DFT results

| Compound | Space group | Case | Method | Remark | Result | lab value |
|---|---|---|---|---|---|---|
| Ni2AlGe | P4/mmm | - | PET-OMat-S (machine-learned potential) | doubtful: the cell and its end members may not have kept one structure | formation energy referenced to the Pm-3m phases of NiAl and NiGe -2.942 meV/atom | - |
| silver aluminum sulfide | R-3m | (0001) biaxial strain, ε = +1% | WC | - | volume 20 A^3/atom | unstrained AgAlS2 (P3m1): volume = 18.14 Å³/atom (diffraction) |
| grossite (calcium dialuminate) | - | - | r2SCAN+D3(BJ)-ATM | doubtful: it includes the strain energy of another functional's geometry | formation energy per atom -3.3 eV per atom | formation enthalpy = -3992.8 kJ/mol, or -3.4485 eV/atom (298 K) |
| LiTaIrGa | F-43m | - | GGA-PBEsol | - | electron band mass 0.36 m_e | - |
| CdInPTe | R3m | - | r²SCAN | - | volume 30 A^3/atom | - |
| Zn4OTe3 | P-43m | under biaxial strain of +3% in the (001) plane, other dimensions fixed | GGA-PBEsol | - | lowest optical phonon frequency at Γ (imaginary shown as negative) 54.37 cm-1 | - |
| BaRh6Si4 | P-6m2 | - | PET-MAD-S 1.6 (machine-learned potential) | - | second-order elastic constant C44 93.16 GPa; Poisson's ratio from the Hill-averaged bulk and shear moduli 0.308; longitudinal wave velocity of the polycrystalline aggregate 5.639 km/s; S-wave velocity of the polycrystalline material 2.971 km/s; θD^el 400.5 K | - |
| Si5C | P3m1 | (0001) biaxial strain, ε = +0.8% | MACE-MPA-0 (machine-learned potential) | - | lowest optical phonon frequency at Γ (imaginary shown as negative) 97.60 cm-1 | - |
| TaW2VP4 | P-6m2 | - | PET-OMat-S (machine-learned potential) | - | volume 15 A^3/atom | - |
| strontium peroxide | Cmcm | - | DD-r2SCANH | - | calculated Eg 6.6 eV | - |
| Sc4In3N7 | R3m | -4.5% uniaxial strain along [0001], other dimensions held | DD-r2SCANH | - | calculated Eg 2.0 eV | - |
| InB3Sb4 | Cm | - | GGA-PBEsol | without LO-TO splitting | highest optical phonon frequency at Γ 571 cm-1 | - |
| Pd2FeAu | P4/mmm | - | GGA-PBEsol | - | D(E) averaged from about 0.2 eV below to about 0.2 eV above EF 0.693 states/eV per atom; DOS spin polarization near EF -57.29 %; GH 61.07 GPa; modulus of elasticity (Hill average) 165.4 GPa; second-order elastic constant C11 281.9 GPa; second-order elastic constant C12 124.9 GPa | - |
| TaAgZnIn | P4mm | on the lattice of ZrAgZnIn | r²SCAN | - | D(E) averaged from about 0.2 eV below to about 0.2 eV above EF 0.324 states/eV per atom; ⟨vF⟩ 5.380 10⁵ m/s | - |
| ZrCuZn2 | F-43m | - | GGA-PBEsol | - | second-order elastic constant C44 59.93 GPa; direction-averaged Drude plasma frequency 5.242 eV; direction-averaged ρλ 12.16 10⁻¹⁶ Ω m²; Poisson's ratio from the Hill-averaged bulk and shear moduli 0.348; longitudinal wave velocity of the polycrystalline aggregate 4.809 km/s; S-wave velocity of the polycrystalline material 2.321 km/s | - |
| YGe3 | Cmcm | uniaxial strain ε = +1% along [010] | v2-sregTM | - | D(E) averaged from about 0.2 eV below to about 0.2 eV above EF 0.302 states/eV per atom | - |